First-principles data

According to SevenNet-l3i5 (machine-learned potential), AlHf2NbO8 (No. 119) (remark: without LO-TO splitting) has a highest phonon wavenumber at q = 0 (without LO–TO splitting) of 993 cm^-1.

At the PET-OMat-S (machine-learned potential) level, Pd5Zn (No. 12) (remark: without LO-TO splitting) shows a highest phonon wavenumber at q = 0 (without LO–TO splitting) of 212 cm^-1.

According to PET-OMAD-S (machine-learned potential), NbMoMgC (P-3m1) (remark: without LO-TO splitting) has a highest phonon wavenumber at q = 0 (without LO–TO splitting) of 700 cm^-1.

At the PET-OMat-S (machine-learned potential) level, Sn5S4Se (No. 87) (remark: without LO-TO splitting) shows a highest phonon wavenumber at q = 0 (without LO–TO splitting) of 185 cm^-1.

According to PET-OMat-S (machine-learned potential), Nb4AlGeC2 (P-6m2) (remark: without LO-TO splitting) has a highest phonon wavenumber at q = 0 (without LO–TO splitting) of 623 cm^-1.

According to PET-OMat-S (machine-learned potential), NbPtCo2 (No. 38) (remark: without LO-TO splitting) has a highest phonon wavenumber at q = 0 (without LO–TO splitting) of 246 cm^-1.

According to r²SCAN+D3(BJ), C10H10Cl2CdN6O2 (No. 2) (P = 2 GPa) (remark: without LO-TO splitting) has a highest phonon wavenumber at q = 0 (without LO–TO splitting) of 3548 cm^-1.

At the SOGGA level, MgFeIr2 (No. 225) (remark: without LO-TO splitting) shows a highest phonon wavenumber at q = 0 (without LO–TO splitting) of 368 cm^-1.

At the MACE-MPA-0+D3(BJ) (machine-learned potential) level, C2N2Se (No. 64) (P = 2 GPa) (remark: doubtful: it relaxed to a cell whose proportions differ from the given one's by over 8%; without LO-TO splitting) shows a highest phonon wavenumber at q = 0 (without LO–TO splitting) of 2237 cm^-1.

According to PET-OMat-S (machine-learned potential), In2SSe2 (No. 71) (remark: without LO-TO splitting) has a highest phonon wavenumber at q = 0 (without LO–TO splitting) of 216 cm^-1.

At the DFT-LDA level, half-Heusler TiNiGe (No. 216) (remark: without LO-TO splitting) shows a highest phonon wavenumber at q = 0 (without LO–TO splitting) of 294 cm^-1.

At the rev-vdW-DF2 level, LiCuBi2O2S2 (P-4m2) (remark: without LO-TO splitting) shows a highest phonon wavenumber at q = 0 (without LO–TO splitting) of 449 cm^-1.

At the SevenNet-l3i5 (machine-learned potential) level, Mn2PdFe9 (P4/mmm) (remark: without LO-TO splitting) shows a highest phonon wavenumber at q = 0 (without LO–TO splitting) of 293 cm^-1.

At the MACE-MPA-0 (machine-learned potential) level, Pd6Mn5Fe (No. 12) (remark: not the ground state; without LO-TO splitting) shows a highest phonon wavenumber at q = 0 (without LO–TO splitting) of 214 cm^-1.

At the EAM (force field) level, Fe3Co3Pt2 (No. 99) (remark: doubtful: it relaxed to a cell whose proportions differ from the given one's by over 8%; without LO-TO splitting) shows a highest phonon wavenumber at q = 0 (without LO–TO splitting) of 291 cm^-1.

According to r²SCAN+D3(BJ), P4SO6 (No. 14) (P = 3 GPa) (remark: without LO-TO splitting) has a highest phonon wavenumber at q = 0 (without LO–TO splitting) of 978 cm^-1.

According to MACE-MPA-0 (machine-learned potential), MgZn3SeSTe2 (Cm) (remark: without LO-TO splitting) has a highest phonon wavenumber at q = 0 (without LO–TO splitting) of 298 cm^-1.

At the SevenNet-l3i5 (machine-learned potential) level, Pb2Te2Se (No. 63) (remark: without LO-TO splitting) shows a highest phonon wavenumber at q = 0 (without LO–TO splitting) of 124 cm^-1.

According to DFT (PBEsol), In6GaP7 (No. 146) (remark: without LO-TO splitting) has a highest phonon wavenumber at q = 0 (without LO–TO splitting) of 347 cm^-1.

At the PET-OMat-S (machine-learned potential) level, CaPtAl2 (No. 63) (remark: without LO-TO splitting) shows a highest phonon wavenumber at q = 0 (without LO–TO splitting) of 323 cm^-1.

According to DFT (PBEsol), KSnH (P21/m) (remark: without LO-TO splitting) has a highest phonon wavenumber at q = 0 (without LO–TO splitting) of 1456 cm^-1.

According to DFT (PBEsol), Y2Pt2O5 (No. 84) (remark: without LO-TO splitting) has a highest phonon wavenumber at q = 0 (without LO–TO splitting) of 635 cm^-1.

At the DFT (PBEsol) level, SrSnS3 (No. 63) (remark: without LO-TO splitting) shows a highest phonon wavenumber at q = 0 (without LO–TO splitting) of 329 cm^-1.

At the PET-OMat-S (machine-learned potential) level, RuAsS (No. 4) (remark: without LO-TO splitting) shows a highest phonon wavenumber at q = 0 (without LO–TO splitting) of 427 cm^-1.

According to EAM (force field), MgTaAg6 (No. 123) (remark: without LO-TO splitting) has a highest phonon wavenumber at q = 0 (without LO–TO splitting) of 271 cm^-1.

According to SevenNet-l3i5 (machine-learned potential), BaBi2Sc2Se7 (No. 155) (remark: without LO-TO splitting) has a highest phonon wavenumber at q = 0 (without LO–TO splitting) of 305 cm^-1.

According to PET-OMat-S (machine-learned potential), Ta5Mn4Ni (No. 123) (remark: without LO-TO splitting) has a highest phonon wavenumber at q = 0 (without LO–TO splitting) of 285 cm^-1.

According to AM05, wurtzite CdO (No. 186) (uniaxial strain ∥ [11-20]: +1%) (remark: without LO-TO splitting) has a highest phonon wavenumber at q = 0 (without LO–TO splitting) of 428 cm^-1. As measured, unstrained CdO (rocksalt, Fm-3m) has a highest zone-centre phonon of 262 cm⁻¹ (infrared measurements).

According to PET-OMat-S (machine-learned potential), Pd3CuO (Pm-3m) (remark: without LO-TO splitting) has a highest phonon wavenumber at q = 0 (without LO–TO splitting) of 525 cm^-1.

According to DFT (PBEsol), Ti2N2S (No. 36) (uniaxial strain ∥ [001]: +1%) (remark: without LO-TO splitting) has a highest phonon wavenumber at q = 0 (without LO–TO splitting) of 775 cm^-1.

According to DFT (PBEsol), NaInHfF6 (No. 149) (remark: without LO-TO splitting) has a highest phonon wavenumber at q = 0 (without LO–TO splitting) of 577 cm^-1.

At the rVV10 level, C5H7N3O3 (P21/c) (at 2 GPa) (remark: without LO-TO splitting) shows a highest phonon wavenumber at q = 0 (without LO–TO splitting) of 3146 cm^-1.